{"compound": "MgSiN2", "system": "(110) film, about 10 Å thick (on the ordered crystal's own axes)", "method": "PBE", "VBM depth below vacuum [eV]": 5.31}
{"compound": "GeBi2Sb2Te7", "space_group": "P3m1", "system": "neutral Sb-on-Bi antisite (Sb_Bi) (site 2 of 2), 36-atom simulation cell", "method": "rev-vdW-DF2", "average nearest-neighbor outward relaxation at the defect site [angstrom]": -0.048, "maximum host-atom displacement Δr_max [angstrom]": 0.069}
{"compound": "Al3PAs2", "space_group": "I-4m2", "method": "PBE", "remark": "without LO-TO splitting", "ω_max(Γ) [cm-1]": 416}
{"compound": "(100) rutile germanium(IV) oxide surface", "system": "thickness t = 8.9 Å", "method": "PBEsol", "surface energy σ [J/m^2]": 1.11}
{"compound": "TiGeN2O", "space_group": "Cc", "method": "MACE-MPA-0 (machine-learned potential)", "bulk modulus B [GPa]": 59}
{"compound": "(100) Ti4CS surface", "space_group": "I-4m2", "system": "thickness t = 4.5 Å", "method": "PBE", "calculated E_gap [eV]": 0.00}
{"compound": "orthorhombic barium dichloride", "method": "PBE", "volume per atom [Å³ per atom]": 30.4, "lab value": "volume 29.24 Å³/atom (diffraction)"}
{"compound": "(110) zinc-blende ZnS surface", "system": "thickness t = 5.8 Å", "method": "revPBE+D3", "remark": "doubtful: it includes the strain energy of another functional's geometry", "surface energy σ [J/m^2]": 0.75}